Calculated properties

Crystal, Space group, Case, Theory, Remark, Result, measured
CsK2P, Fm-3m, -, PET-MAD-S 1.6+D3(BJ) (machine-learned potential), without LO-TO splitting, highest phonon wavenumber at q = 0 (without LO–TO splitting) 138 cm^-1, -
B1 PbTe, -, -, PBEsol, -, electron effective mass 0.12 m0, "electron mass = 0.21 m_e (halite, density-of-states)"
rock salt NaCl, Fm-3m, at p = 4 GPa, PBEsol, -, K0 44 GPa, NaCl (Fm-3m) at ambient pressure: bulk modulus = 23.8 GPa (adiabatic)
InGaAlN3, P3m1, "-2.4% (0001) biaxial strain, out-of-plane dimension fixed", LAK, -, strain-induced change in total energy 19.54 meV/atom; mean in-plane normal stress in the tension-positive convention -10.45 GPa, -
SiSn, R-3m, -, PET-OMAD-S (machine-learned potential), -, lowest zone-center optical phonon frequency (negative if imaginary) 34.39 cm^-1, -
rhombohedral LaOF, -, -, HSE06@PBE, -, computed min. direct gap 6.583 eV, -
2H-ZnS, -, "+2.25% (0001) biaxial strain, out-of-plane dimension fixed", LDA, without LO-TO splitting, highest phonon wavenumber at q = 0 (without LO–TO splitting) 332 cm^-1, unstrained ZnS (F-43m): highest zone-centre phonon = 277 cm⁻¹ (Raman scattering at room temperature)
zinc blende GaSb, -, at p = 3 GPa, PBEsol, -, unit-cell edge length a 6.008 Å; ρ_calc 5.864 g/cm³; mean NN distance 2.602 Å; minimum first-shell distance around Sb 2.602 Å; first-shell Sb bond distance (max.) 2.602 Å; volume strain εV -4.998 %, "GaSb (F-43m) at ambient pressure: density = 5.62 g/cm³ (298 K); GaSb (cubic, F-43m) at ambient pressure: a = 6.09 Å (single crystal)"
ordered Sc0.5Ga0.5N, R-3m, -, HSEsol, -, computed Eg 2.62 eV, -
Ti4Al2CN, P-3m1, -, r²SCAN, -, N(E) within ~0.2 eV of EF 0.434 states/eV per atom, -
SnP, I4mm, -, PBE, -, "N(E) within ~0.2 eV of EF 0.261 states/eV per atom; Fermi-surface average of vF 13.01 10⁵ m/s; direction-averaged Drude plasma frequency 7.178 eV; ħω_p,ab 8.541 eV; c-axis Drude plasma frequency 2.941 eV; product of resistivity and electron mean free path, averaged over directions 12.55 10⁻¹⁶ Ω m²", -
CuAg3I4, P-43m, -, PET-OMAD-S (machine-learned potential), -, "speed of sound (shear waves, polycrystal) 1.109 km/s; Debye temperature ΘD from the average sound velocity 118.2 K", -
Pd2Cd3, P-3m1, same cell size and shape as Pd2In3, PBEsol, -, N(E) within ~0.2 eV of EF 0.387 states/eV per atom, -
WRe, Pm-3m, -, LDA, without LO-TO splitting, highest phonon wavenumber at q = 0 (without LO–TO splitting) 82 cm^-1, -
NiRuAl, P3m1, -, PBEsol, -, lowest zone-center optical phonon frequency (negative if imaginary) 121.1 cm^-1, -
BeO, P42/mnm, -, PBE, -, atomic volume 7.2 A^3/atom, volume = 6.97 Å³/atom (diffraction)